Computed values

According to LDA, Al5Ru2Ti (space group Pmmm) has a ΔE_f of -0.41 eV per atom. At the HSE06 level, As2Cu4Sc (space group P4_2/mnm) (remark: doubtful: it includes the strain energy of another functional's geometry) shows a ΔE_f of -0.47 eV per atom. According to BEEF-vdW, CoGa5Y (space group P4/mmm) has a ΔE_f of -0.44 eV per atom. According to PBEsol, AlGe3Ni4Y2 (space group P-4m2) has a ΔE_f of -0.76 eV per atom. At the r2SCAN level, HgSnSTe (space group R3m) shows a ΔE_f of -0.20 eV per atom. At the r2SCAN level, BGa2InP4 (space group P-42m) shows a ΔE_f of -0.28 eV per atom. At the HSE06 level, Al5Cd (space group Pmma) (remark: doubtful: it includes the strain energy of another functional's geometry) shows a ΔE_f of 0.13 eV per atom. According to TM, Fe5MnNi6 (space group Immm) (remark: doubtful: it includes the strain energy of another functional's geometry) has a ΔE_f of -0.05 eV per atom. At the MACE-MPA-0 (machine-learned potential) level, FeSi-type CrGe shows a ΔE_f of 0.01 eV per atom. According to r2SCAN, H2LiNaS2 (space group Pm) has a ΔE_f of -0.84 eV per atom. At the SevenNet-0+D3(BJ) (machine-learned potential) level, CdGeCl6 (space group R-3) shows a ΔE_f of -0.99 eV per atom. According to rMS-RPBEl, Ag2Bi2In (space group P2_1/m) (remark: doubtful: it includes the strain energy of another functional's geometry) has a ΔE_f of 0.06 eV per atom. At the PBEsol level, Mg4SnTe5 (space group Imm2) shows a ΔE_f of -0.63 eV per atom. According to PET-OMat-S (machine-learned potential), Ir3MoNb4 (space group I4/mmm) has a ΔE_f of -0.27 eV per atom. At the rev-vdW-DF2 level, N2PbSiSn4 (space group P2/m) (remark: doubtful: it includes the strain energy of another functional's geometry) shows a ΔE_f of 0.34 eV per atom. According to r2SCAN, layered perovskite Ca2Nb2O7 (space group P2_1) has a ΔE_f of -3.20 eV per atom. Experiment gives Ca2Nb2O7 (P21) a formation enthalpy of -3346 kJ/mol (298.15 K). At the PBEsol level, Al4As5B2Sb (space group P3m1) shows a ΔE_f of -0.01 eV per atom. According to HSE06, Cd3S2Se4Zn3 (space group P3m1) has a ΔE_f of -0.79 eV per atom. At the PET-OMat-S (machine-learned potential) level, CGa2V6 (space group P4/mmm) shows a ΔE_f of -0.29 eV per atom. According to LDA, Mn5In2Al (space group I4/mmm) (remark: doubtful: it includes the strain energy of another functional's geometry) has a ΔE_f of 0.23 eV per atom. According to r2SCAN, Co2IrRu3Ta2 (space group Pmm2) has a ΔE_f of -0.25 eV per atom. According to SevenNet-l3i5 (machine-learned potential), C18H10F2N2O4 (space group P-1) (remark: doubtful: it includes the strain energy of another functional's geometry) has a ΔE_f of -0.32 eV per atom. At the PBEsol level, Al4GdGe2Pt (space group R-3m) shows a ΔE_f of -0.68 eV per atom. According to PET-OMAD-S (machine-learned potential), Mg2S7Zn5 (space group R3m) has a ΔE_f of -0.99 eV per atom. At the PBEsol level, In3LaSe6Y2 (space group C2/m) (C2/m site ordering, fraction of unlike pairs = 56%) shows a ΔE_f of -1.29 eV per atom. According to LDA, BaO6SnTi2 (space group P4/mmm) (remark: doubtful: it includes the strain energy of another functional's geometry) has a ΔE_f of -2.99 eV per atom. At the mBEEF level, Al3Nb4 (space group P6/mmm) shows a ΔE_f of -0.30 eV per atom. According to HSE06, Ca4SSe3 (space group Cmmm) has a ΔE_f of -2.23 eV per atom. At the r2SCAN level, CsCuF4 (space group P4/mmm) shows a ΔE_f of -2.15 eV per atom. At the HSE06 level, GeSe (space group Pm-3m) shows a ΔE_f of 0.26 eV per atom. As measured, GeSe (Pnma) has a formation enthalpy of -50.3 kJ/mol (298.15 K). At the PBEsol level, LaLuP2 (space group P4/mmm) shows a ΔE_f of -1.48 eV per atom. At the WC level, Li4S4Sn (space group I-42m) shows a ΔE_f of -0.99 eV per atom.